tetragonal LiCu$_2$Ni intermetallic (No. 123) by r2SCAN → crystallographic density D$_x$ 7.199 g cm⁻³, mean nearest-neighbour distance 2.495 Å, mean bond length at the Cu site for 12-fold coordination 2.505 Å, mean bond length at the Ni site for 12-fold coordination 2.505 Å
CrB-type YCo by r2SCAN → crystallographic density D$_x$ 6.106 g cm⁻³, mean nearest-neighbour distance 2.529 Å, lattice parameter a 4.124 Å, b-axis length 10.10 Å, length of lattice vector c 3.861 Å, average distance from the Co site to its 9 nearest neighbors 2.788 Å; vs measured: a = 4.106, b = 10.358, c = 3.906 Å (single-crystal and powder diffraction, on the paper's own axes)